First-principles data

[DFT (r2SCAN)] N2TiZr in P4/mmm, no. 123 (remark: doubtful: it includes the strain energy of another functional's geometry): enthalpy of mixing ΔH_mix from the Fm-3m end members TiN and ZrN = 76.27 meV per atom
[DFT (PBE)] LaAg3B2 in P6/mmm: electronic density of states near the Fermi level (within about 0.2 eV) = 0.510 states/eV per atom
[PET-OMAD-S (machine-learned potential)] C2TiV in P4/mmm, no. 123 (remark: without LO-TO splitting): highest phonon wavenumber at q = 0 (without LO–TO splitting) = 679 cm⁻¹
[DFT (PBEsol)] Cu2InZr in Fm-3m, no. 225 (remark: without LO-TO splitting): highest phonon wavenumber at q = 0 (without LO–TO splitting) = 193 cm⁻¹
[DFT (PBEsol)] AuRbTe in P6_3/mmc, no. 194 (remark: doubtful): Grüneisen parameter at 300 K = 1.505
[DFT (r2SCAN)] Sb2V in I4/mcm, no. 140: ΔE_f = -0.06 eV/atom
[GW (G₀W₀@PBE)] rocksaline MgMoN2, at p = 16 GPa: theoretical direct band gap = 2.220 eV
[DFT (PBE)] B1 ClLi: c44 = 25.06 GPa, ν_VRH = 0.235, longitudinal sound speed in the polycrystalline material = 5.363 km/s, transverse wave speed c_T in a polycrystalline solid = 3.154 km/s, Debye temperature Θ_D from the average sound velocity = 404.6 K; vs experimental value: C44 24.95 GPa (single crystal, 295 K), Poisson's ratio 0.244 (single crystal, 300 K), longitudinal speed of sound 5.256 km/s (rock salt, 295 K, Hill average of single-crystal constants, ultrasonic pulse), transverse speed of sound 3.046 km/s (rock salt, 295 K, Hill average of measured single-crystal constants, ultrasonic pulse), Debye temperature 422 K (calorimetric, limit T to 0 K)